Computed values

formula, space group, system, theory, remark, atomic volume [Å^3/atom], experimental value
MgPbSn2Te4, P2/m, -, DFT-HSE06, -, 31.4, -
tetragonal CuAlCl4 (cuprous tetrachloroaluminate), I-4, -, r2SCAN+D3(BJ)+SOC, -, 23.5, "CuAlCl4 (Pna21): volume 25.06 Å³/atom (293 K, diffraction)"
triclinic Ge7Si4Sn, P1, -, DFT-PBEsol, -, 22.6, -
Cs3RbN6I2, P4, -, DFT-r2SCAN, -, 29.6, -
SiGe, P-3m1, -0.75% biaxial strain in the (0001) plane, BEEF-vdW, -, 21.8, -
rhombohedral CNVZr, R-3m, -, SevenNet-l3i5 (machine-learned potential), -, 10.7, -
stannite BeCu2Se4Sn, -, -, DFT-r2SCAN, -, 21.5, -
tetragonal ordered LiCl0.5I0.5, I-42d, under biaxial strain of +3% in the (001) plane, PET-OMat-S+D3(BJ) (machine-learned potential), -, 25.0, -
trigonal GeS3Se3Zr2, P3m1, -, r2SCAN+rVV10, -, 23.1, -
InAlSb2, P-4m2, -, SevenNet-l3i5 (machine-learned potential), -, 33.2, -
cubic PdSn2, Fm-3m, -, DFT-PBEsol, -, 22.3, PdSn2 (I41/acd): volume 21.37 Å³/atom (diffraction)
tetragonal AgAuH6K2, I4/mmm, -, DFT-PBEsol, -, 13.5, -
cubic C4CrNb3, Pm-3m, under biaxial strain of +2% in the (001) plane, DFT-PBEsol, -, 10.9, -
orthorhombic CoCuIn2, Imm2, -, DFT-r2SCAN, doubtful, 17.3, -
monoclinic Ba2La2O5, C2/m, -, MACE-MPA-0 (machine-learned potential), -, 20.1, -
wurtzite-derived N3PZn2, -, +1% [100] uniaxial strain, DFT (LDA), -, 10.2, -
monoclinic ordered Cd0.4Zn0.6S0.6Te0.4, Cm, -, DFT-HSE06, -, 25.4, -
CdZn2SSe2, Imm2, -, PBE0-1/3, -, 23.6, -
trigonal Hg3Mg3S4Te2, P3m1, -, DFT-r2SCAN, -, 27.7, -
tetragonal LiNa2S4Ta, P-42m, -, DFT-HSE06, -, 36.4, -
tetragonal Ga2NP, P-4m2, -, PBEsol+D4, -, 15.0, -
HfAgGa2, P4/mmm, -, DFT-PBEsol, -, 16.8, -
tetragonal ordered W1.5Mo1.5Pt, P-4m2, -, SOGGA, -, 15.1, -
tetragonal HfMo3V4, P4/mmm, -, PET-OMat-S (machine-learned potential), -, 15.2, -